Calculated properties

rev-vdW-DF2 predicts that WMoSe4 (P-6m2) has a calculated band gap of 0.94 eV. Experiment gives Mo0.5W0.5Se2 (monolayer, P63/mmc) an optical gap of 1.57 eV (monolayer, 300 K, photoluminescence).
HSE06 gives rhombohedral CaCdHf2O6 (R3) a calculated band gap of 5.29 eV.
r2SCAN gives hexagonal Pr23Ir7Tl4 (P63mc) an atomic volume of 29.8 Å3/atom.
r2SCAN predicts that Na2CuAs (Cmcm) has an atomic volume of 20.7 Å3/atom.
r2SCAN predicts that the (110) orthorhombic Pb3MoO6 surface (Cmc21) has an ionization potential of 5.66 eV.
r2SCAN gives the (103) tetragonal YNiZnSi2 surface (I-4m2) (no spin) a surface energy σ of 1.38 J m⁻².
r²SCAN+rVV10 predicts that AgGa3 (P4/mmm) has an enthalpy of formation of 0.10 eV/atom.
r²SCAN+rVV10 predicts that Rb2PrInCl6 (P21/c) has a modulus of elasticity in shear of 5 GPa and an elastic modulus of 14 GPa.
r2SCAN predicts that cubic SiB2S3 (Im-3) has a magnetic moment per atom of 0.00 μB per atom.
HSE06 gives trigonal yttrium oxytungstate (P321) a magnetic moment per atom of 0.00 μB per atom.
r²SCAN+rVV10 predicts that chalcopyrite magnesium silicon arsenide (I-42d) has a magnetic moment per atom of 0.00 μB per atom.
HSE06 with spin-orbit coupling where it matters, averaged at 300 K, over all directions gives hexagonal BeBON (P-6m2) a direction-averaged hole mass from HSE06 of 1.01 m_e.